Calculated properties

With r2SCAN meta-GGA, we obtain for the (100) facet of tetragonal Ir2Hf2Ca [#139] (4.4 Å film) a work function of 3.23 eV.

Calculations on the (100) facet of orthorhombic AlRuZr [#63] (4.1 Å film) with HSE06 hybrid DFT yield a work function of 4.42 eV.

Calculations on the (11-20) facet of trigonal BiSnAuNi [#156] (8.4 Å film) with DFT (PBEsol) yield a work function of 4.48 eV.

With optPBE-vdW, we obtain for the (001) facet of cubic Al12Co [#204] (7.4 Å film) a work function of 4.15 eV.

With r²SCAN+D3(BJ), we obtain for an atomically thin sheet of CdI2-type titanium ditelluride (2 layers) a work function of 4.96 eV. Experimentally, TiTe2 (1T-CdI2 type, P-3m1) has a work function of 5.5 eV ((001) face, very-low-energy electron diffraction).

With r²SCAN+SOC, we obtain for the (010) facet of monoclinic Pt2MgSi2 [#12] (3.4 Å film) a work function of 4.55 eV.

Calculations on the (001) facet of orthorhombic W6Ta5Hf [#71] (13.7 Å film) with HSE06 hybrid DFT yield a work function of 4.99 eV.

With DFT (PBEsol), we obtain for the (110) facet of tetragonal AlMn2 [#139] (9.7 Å film) a work function of 4.89 eV.

With r2SCAN meta-GGA, we obtain for the (11-20) facet of trigonal HfTiCrN3 [#156] (7.7 Å film) (remark: not the ground state; doubtful) a work function of 3.54 eV.

Calculations on the (10-10) facet of hexagonal Ni6Ge2Si [#189] (5.6 Å film) with DFT-LDA yield a work function of 4.89 eV.

Calculations on the (100) surface of Nb3Rh7 [C2/m] (6.9 Å film) with HSE12s yield a work function of 3.89 eV.

Calculations on the (010) surface of Pd5Au4Ag2 [P-1] (4.8 Å film) with DFT (PBEsol) yield a work function of 5.18 eV.

Calculations on the (100) facet of orthorhombic Sn3Au3K [#59] (7.0 Å film) with DFT (PBEsol) yield a work function of 3.74 eV.

With MS0, we obtain for the (110) surface of TaWSi4 [P4/mmm] (11.4 Å film) a work function of 4.17 eV.

Calculations on the (100) surface of HfTi2C3 [I4/mmm] (9.4 Å film) with HSE06 hybrid DFT yield a work function of 3.56 eV.

With TM, we obtain for an atomically thin sheet of monoclinic SnTaHfSe6 [#8] (2 layers) (remark: doubtful) a work function of 5.27 eV.

Calculations on the (110) facet of tetragonal AgScLa2 [#99] (20.1 Å film) with MS-B86bl yield a work function of 2.79 eV.

Calculations on the (100) facet of tetragonal FeMnLaSi2 [#119] (4.0 Å film) with r2SCAN meta-GGA yield a work function of 3.33 eV.

With r2SCAN meta-GGA, we obtain for the (010) facet of monoclinic InZnZr4 [#12] (7.8 Å film) a work function of 3.41 eV.

With DFT-LDA, we obtain for an atomically thin sheet of hexagonal ZnSnS2 [#186] (4 layers) (remark: doubtful) a work function of 3.66 eV.

Calculations on a (010) film of TaPt2Si3 (about 9 Å thick (on the ordered crystal's own axes)) with r2SCAN meta-GGA yield a work function of 4.15 eV.

Calculations on the (11-20) facet of rhombohedral GaTi2C [#166] (6.1 Å film) with DFT-LDA yield a work function of 3.48 eV.

Calculations on an indium dopant on a tin site in a sheet of SnSeTe (1 in 8) with r²SCAN+rVV10 (remark: doubtful) yield a work function of 5.59 eV.

Calculations on the (110) facet of tetragonal Pt3RhRu4 [#99] (7.6 Å film) with HSE06 hybrid DFT yield a work function of 5.30 eV.

With HSE06 hybrid DFT, we obtain for the (010) surface of Ti3Ir2CuGaAl2 [Amm2] (12.4 Å film) a work function of 4.46 eV.

Calculations on the (001) facet of monoclinic PtY2Si [#11] (21.9 Å film) with DFT (PBEsol) yield a work function of 2.44 eV.

With DFT (PBEsol), we obtain for a thin (100)-oriented layer of Zn9Hf2Sc (about 8 Å thick (on the ordered crystal's own axes), with Hg for the outermost Zn) a work function of 4.35 eV.

With r²SCAN+rVV10, we obtain for the (110) surface of Pt2Ni3 [I4/mmm] (3.8 Å film) a work function of 5.38 eV.

With DFT (PBEsol), we obtain for the (010) facet of monoclinic Sn2AgAu [#11] (6.5 Å film) (remark: doubtful: the k-mesh, or the interpolation on it, may be too coarse) a work function of 4.34 eV.

With PBEsol+D3(BJ), we obtain for the (10-10) facet of rhombohedral CuAu2Sr [#166] (7.7 Å film) a work function of 3.59 eV.

Calculations on the (11-20) surface of Ir2BiO6 [P-31m] (5.3 Å film) with r2SCAN meta-GGA (remark: not the ground state) yield a work function of 5.66 eV.

Calculations on the (001) facet of orthorhombic ZnIr6Ti5 [#71] (18.5 Å film) with optPBE-vdW yield a work function of 4.69 eV.